Computed values

DFT-LDA run on MgZnO2 (Cm), (010) surface, 8.2 Å film finished: calculated minimum direct band gap = 2.225 eV [experiment: MgZnO2 (alloy, P63mc): band gap 4.5 eV (film)]
DFT (PBE) run on Ga6AlInP8 (Pm) finished: density = 3.900 g/cm^3, nearest-neighbor distance averaged over all atoms = 2.388 Å, lattice constant a = 6.808 Å, b-axis lattice constant = 3.931 Å, length of lattice vector c = 13.05 Å, β (conventional cell) = 100.0 °
PBE+D3(BJ) run on brucite MgH2O2 (P-3m1), sheet, 5 layers finished: calculated minimum direct band gap = 3.335 eV
PET-OMat-S (machine-learned potential) run on Mg3Zn5O8 (Pm), Cu substituting for Mg (site 2 of 3), 1 in 6 finished: energy of substitution = 4.9 eV
r2SCAN meta-GGA run on orthorhombic ordered Ga0.8Al0.2Sb (Imm2), (100)-oriented surface, film 4.3 angstroms in thickness finished: nearest-neighbor distance averaged over all atoms = 2.607 Å, height difference between the highest and lowest nuclei in the film = 2.745 Å, minimum atomic pair distance r_min = 2.602 Å
PW91+SOC run on trigonal Te (P3_121), (0001)-oriented surface, film 6.0 angstroms in thickness (remark: doubtful: the gap is so narrow that the bands may be crossed or inverted) finished: calculated band-gap energy = 0.1 eV [experiment: bulk Te (P3121): band gap 0.33 eV (298 K)]
DFT (PBEsol) run on TiMoN (Imma) finished: K_0 = 233 GPa
r2SCAN meta-GGA run on Si2CGe (P3m1) finished: N(E) within ~0.4 eV of E_F = 0.145 states/eV per atom